c-boron monophosphide, -1.2% biaxial strain in the (001) plane | GFN1-xTB (tight binding) | volume: 12 Å³ per atom; vs measured: unstrained BP (F-43m): volume = 11.77 Å³/atom (diffraction)
TeSe3 in R-3c, #167 | r²SCAN+D4 | volume: 25 Å³ per atom
B2 WMo | DFT-r2SCAN | volume: 16 Å³ per atom
Ti2CS MAX phase, +1% biaxial strain in the (0001) plane | DFT-PBEsol | volume: 12 Å³ per atom; vs measured: unstrained Ti2CS (P63/mmc): volume = 12.49 Å³/atom (diffraction)
LuRh3B in Pm-3m, #221 | DFT-r2SCAN | volume: 14 Å³ per atom; vs measured: volume = 13.99 Å³/atom (diffraction)
aluminum trihydride in R-3c, #167, at 3 GPa | DFT-PBE | volume: 8 Å³ per atom; vs measured: AlH3 (Pnnm) at ambient pressure: volume = 9.52 Å³/atom (293 K, diffraction)
CsCl-type MgAg, +0.8% biaxial strain in the (110) plane | DFT-PBEsol | volume: 18 Å³ per atom; vs measured: unstrained MgAg (Pm-3m): volume = 18.00 Å³/atom (diffraction)
Rh4Al3Zn in Im-3m, #229 | DFT-PBEsol | volume: 13 Å³ per atom
MoNiAl2 in Fm-3m, #225 | PET-OMAD-S (machine-learned potential) | volume: 13 Å³ per atom
Heusler MgNi2Sn | DFT-r2SCAN | volume: 14 Å³ per atom; vs measured: volume = 14.17 Å³/atom (diffraction)
TaTi2C2N in P-3m1, #164 | PET-OMat-S (machine-learned potential) | volume: 10 Å³ per atom
2H graphite (carbon), -3% uniaxial strain along [11-20] | DFT (LDA) | volume: 8 Å³ per atom; vs measured: unstrained C (P63/mmc): volume = 8.82 Å³/atom (diffraction)
hexagonal lanthanum sesquioxide in P-3m1, #164 | PBEsol+D3(BJ) | volume: 16 Å³ per atom; vs measured: La2O3 (Ia-3): volume = 18.62 Å³/atom (diffraction)
hexagonal cadmium(II) telluride | DFT (LDA) | volume: 33 Å³ per atom; vs measured: CdTe (F-43m): volume = 34.01 Å³/atom (diffraction)
Ti2AlC MAX phase in P63/mmc, #194 | DFT-PBE | volume: 14 Å³ per atom
B2 LaTl | vdW-DF | volume: 34 Å³ per atom; vs measured: volume = 30.49 Å³/atom (diffraction)
BaAlGeH in P3m1, #156, +1% biaxial strain in the (0001) plane | CHGNet 0.3.0+D3(BJ) (machine-learned potential) | volume: 21 Å³ per atom; vs measured: unstrained BaAlGeH (P3m1): volume = 21.32 Å³/atom (300 K, diffraction)
half-Heusler TiPtGe in F-43m, #216, at 6 GPa | DFT (LDA) | volume: 16 Å³ per atom
CaZn2Sb2 in P-3m1, #164, at 3 GPa | DFT-r2SCAN | volume: 24 Å³ per atom; vs measured: CaZn2Sb2 (P-3m1) at ambient pressure: volume = 25.50 Å³/atom (diffraction)
cubic cadmium(II) selenide in F-43m, #216 | DFT-PBEsol | volume: 28 Å³ per atom; vs measured: CdSe (P63mc): volume = 28.05 Å³/atom (diffraction)
TiNbC2 in P4/mmm, #123 | DFT-r2SCAN | volume: 11 Å³ per atom
yttrium disilicide in R-3m, #166 | DFT-PBE | volume: 21 Å³ per atom; vs measured: YSi2 (P6/mmm): volume = 17.71 Å³/atom (diffraction)
ZrNb2CN2 in I4/mmm, #139 | DFT-r2SCAN | volume: 11 Å³ per atom
Cs2AgSbCl6 double perovskite in Fm-3m | DFT-PBEsol | volume: 29 Å³ per atom; vs measured: volume = 30.32 Å³/atom (213 K, diffraction)
germanium carbide in R-3m, #166, -2.4% biaxial strain in the (0001) plane | MACE-MPA-0 (machine-learned potential) | volume: 12 Å³ per atom
Ta in Im-3m, -1% biaxial strain in the (001) plane | DFT-PBE | volume: 18 Å³ per atom; vs measured: unstrained Ta (Im-3m): volume = 18.06 Å³/atom (diffraction)
copper, at 16 GPa | GFN1-xTB (tight binding) | volume: 12 Å³ per atom; vs measured: Cu (Fm-3m) at ambient pressure: volume = 11.81 Å³/atom (diffraction)
columbium, at 5 GPa | DFT (LDA) | volume: 17 Å³ per atom; vs measured: Nb (Im-3m) at ambient pressure: volume = 18.07 Å³/atom (diffraction)
NaTl-type lithium aluminide, -1% uniaxial strain along [110] | DFT (LDA) | volume: 15 Å³ per atom
double perovskite barium magnesium tungstate in Fm-3m, #225 | BLYP | volume: 14 Å³ per atom; vs measured: volume = 13.35 Å³/atom (diffraction)
IrPdSi2 in P4/mmm | PET-OMat-S (machine-learned potential) | volume: 14 Å³ per atom
common salt, +0.75% biaxial strain in the (001) plane | DFT-PBEsol | volume: 22 Å³ per atom; vs measured: unstrained NaCl (Fm-3m): volume = 22.19 Å³/atom (diffraction)